Computed values

Calculations on Ba3Ge2Pd4 [C2/m] with r²SCAN yield a mean Bader charge on barium atoms of 1.21 e, a mean Bader charge on palladium atoms of -0.72 e and a mean Bader charge on germanium atoms of -0.36 e.
Calculations on BiGeLaRh2 [P4/nmm] with HSE yield a calculated energy band gap of 0.00 eV.
Calculations on Bi3ScO7 [C2221] with r²SCAN yield a 400–700 nm absorption cross section per volume of a sphere in water in the small-particle limit of 9.2 μm²/μm³ and a 700–1350 nm absorption cross section per volume of a sphere in water in the small-particle limit of 8.7 μm²/μm³.
Calculations on Au2Cu2Zn7 [C2/m] with r²SCAN yield a bulk elastic modulus of 117 GPa.
With r²SCAN, we obtain for Sr5Mo2N7 [P-1] a modulus of rigidity (G) of 34.7 GPa, an E of 89.5 GPa, a Poisson's ratio σ of 0.29, a density of 4.84 g/cc, a modulus of hydrostatic compression of 67.4 GPa and a universal anisotropic index of 0.73.
With r²SCAN, we obtain for Mg2PtZn [I-4m2] an orbital-resolved DOS at EF for Pt 5d (eV⁻¹ per Pt atom) of 0.13 and an orbital-resolved DOS at EF for Zn 3d (eV⁻¹ per Zn atom) of 0.004.
With r2SCAN+rVV10, we obtain for ScSr3Te8Y3 [R-3m] a wavelength at the reflectance minimum of 390 nm and a reflectance R(λ_dip) of 24 %.
With r²SCAN, we obtain for cristobalite-type BPO4 [I-4] a modulus of rigidity (G) of 66.1 GPa, an E of 148 GPa, a Poisson's ratio σ of 0.12, a density of 2.79 g/cc, a modulus of hydrostatic compression of 59.6 GPa and a universal anisotropic index of 0.74. In the lab, it shows a density of 2.81 g/cm³ and a bulk modulus of 56 GPa (powder, high-pressure X-ray diffraction).
With r2SCAN+rVV10, we obtain for Ca(NH3)(H5BN)2 [P21/c] an elastic tensor component C46 of 0.2 GPa.
With r²SCAN, we obtain for KZn(HSO4)(SO4)·2H2O [P1] a K 3p orbital occupancy per atom of 6.0, a potassium 3p band centre (filled states only, valence band top at zero) of -10.95 eV, a Zn 3d orbital occupancy per atom of 10, a zinc 3d band centre (filled states only, valence band top at zero) of -3.61 eV, a H 1s orbital occupancy per atom of 0.4 and a hydrogen 1s band centre (filled states only, valence band top at zero) of -7.32 eV.
Calculations on O2Sr [P42/mnm] with r2SCAN shifted to the HSE06 gap yield an energy at which direct absorption first reaches 1 per micrometre of 5.88 eV, a calculated E_onset − Eg of 0.63 eV, an energy at which direct absorption first reaches 10 per micrometre of 7.72 eV, an optical absorption coefficient for vertical transitions at a wavelength of 589 nm of 0.00 per μm and an ideal PCE at 0.5 μm absorber thickness (direct transitions only) of 0.0 %.
Calculations on Cu15Mn2Y2 [R-3m] with r²SCAN yield a maximum spin moment within an atomic sphere of 3.73 μB.